First-principles data

Sn2Rh, thin (101)-oriented layer, roughly 11 Å in thickness, outermost Sn sites occupied by Ga / DFT-PBEsol / work function: 4.59 eV
ordered GaAs0.5Sb0.5 [P3m1], Ge(Ga) (next to 4 Sb), 1/16 substitution / DFT (r2SCAN) / a: 4.179 Å / unit-cell parameter c: 13.74 Å / average bond length at the dopant site (4 nearest neighbors): 2.665 Å / change in average atomic volume: 0.449 %
(010)-oriented NaPSe3 surface [C2/m], 15.3 Å thick film / hybrid DFT (HSE06) / EA: 2.95 eV
(100)-oriented K3F2Br surface [Immm], 8.5 Å thick film / hybrid DFT (HSE06) / valence band maximum below the vacuum level: 5.86 eV
(100)-oriented ordered InAs0.5Sb0.5 surface [C2/m], 13.5 Å thick film / hybrid DFT (HSE06) / calculated band gap: 0.00 eV; vs lab value: InAs0.5Sb0.5 (alloy, zinc blende, F-43m): band gap = 0.11 eV (film, 5 K, magneto-infrared transmission)
InCu2Ca [Pmma] / PET-OMat-S (machine-learned potential) / ΔH_f: -0.25 eV/atom
Pd2NiAg3Sn2 [Pm] / r2SCAN+SOC / density of states N(E) averaged over approximately E_F ± 0.4 eV: 0.455 states/eV per atom
Ti3Se2 [I4/mmm], sheet, 2 layers / HSE06+D3(BJ) / density of states N(E) averaged over approximately E_F ± 0.2 eV: 0.285 states/eV per atom
(010)-oriented Ga6CuPd5 surface [Cmmm], 6.5 Å thick film / HISS / calculated band gap: 0.00 eV
Ba3CaO4 [Pm-3m] / rSCAN / hole effective mass m_h* harmonically averaged over directions: 0.909 mₑ
Sn2Si5Ge7 [I-4m2], As(Ge) (site 1 of 4), 1/14 substitution / hybrid DFT (HSE06) / calculated largest gap near E_F: 0.290 eV / calculated ε(lowest unoccupied) − ε(highest occupied): 0.000 eV
TlNa2PS4 [I-42m] / HISS+SOC / calculated E_g (direct): 3.807 eV
Ca2IrSi [R3m], neutral Ca vacancy (site 2 of 2), 28-atom cell / HISS / density of states N(E) averaged over approximately E_F ± 0.4 eV: 0.578 states/eV per atom
PuOBr [P4/nmm] / DFT-PBEsol / net spin moment: 1.67 μB per atom
hexagonal titanium diboride, As(Ti), 1/8 substitution / DFT-PBEsol / density of states N(E) averaged over approximately E_F ± 0.4 eV: 0.160 states/eV per atom
SrCa4O5 [C2/m], (010) surface, 3.4 Å film / hybrid DFT (HSE06) / average nearest-neighbor distance: 2.156 Å / z_max − z_min of the slab's atomic positions: 2.106 Å / minimum interatomic distance: 2.139 Å